{"compound": "trigonal In2Ca2S5", "space_group": "P-3m1", "method": "r²SCAN+rVV10", "bulk elastic modulus [GPa]": 43}
{"compound": "monoclinic SnY3Te2", "space_group": "C2/c", "method": "r²SCAN", "bulk elastic modulus [GPa]": 61}
{"compound": "orthorhombic Ta3GeC", "space_group": "Cmcm", "method": "r²SCAN", "bulk elastic modulus [GPa]": 243}
{"compound": "Ta8Al", "space_group": "R-3", "method": "r²SCAN", "bulk elastic modulus [GPa]": 189}
{"compound": "hexagonal Zr2GeTe", "space_group": "P63/mmc", "method": "GGA-PBEsol", "bulk elastic modulus [GPa]": 109}
{"compound": "hexagonal MoGe2", "space_group": "P6222", "method": "r²SCAN", "bulk elastic modulus [GPa]": 177}
{"compound": "AuI", "space_group": "P42/ncm", "method": "r²SCAN+D4", "bulk elastic modulus [GPa]": 14, "measured": "bulk modulus 18.1 GPa (295 K, synchrotron powder XRD in a diamond-anvil cell to 3.3 GPa)"}
{"compound": "tetragonal Ni9Mn2Nb", "space_group": "P4/mmm", "method": "r²SCAN", "bulk elastic modulus [GPa]": 199}
{"compound": "monoclinic ZnAg6Mg3", "space_group": "P21/m", "method": "r²SCAN", "bulk elastic modulus [GPa]": 81}
{"compound": "monoclinic C4N5S3", "space_group": "P21/c", "method": "r²SCAN+rVV10", "bulk elastic modulus [GPa]": 20}
{"compound": "tetragonal Ag4CuLi3", "space_group": "I4/mmm", "method": "r²SCAN", "bulk elastic modulus [GPa]": 60}
{"compound": "orthorhombic AlNi2Nd2", "space_group": "Immm", "method": "r²SCAN", "bulk elastic modulus [GPa]": 85}